First-principles data

DFT (PBEsol) gives tetragonal ordered ZnS0.5Te0.5 (I-42d) a cell volume per atom of 23 Å³ per atom.
HSE06+D3 predicts that orthorhombic CdSnO2 (Imma) has a cell volume per atom of 17 Å³ per atom.
Experiment gives unstrained C22H18N4O6S2 (P21/c) a volume of 9.99 Å³/atom (123 K, diffraction). r2SCAN+D3(BJ) predicts that monoclinic C22H18N4O6S2 (P21/c) (+1% uniaxial strain along [100]) has a cell volume per atom of 10 Å³ per atom.
r2SCAN+rVV10 gives tetragonal InGaAsSb (P4/mmm) a cell volume per atom of 23 Å³ per atom.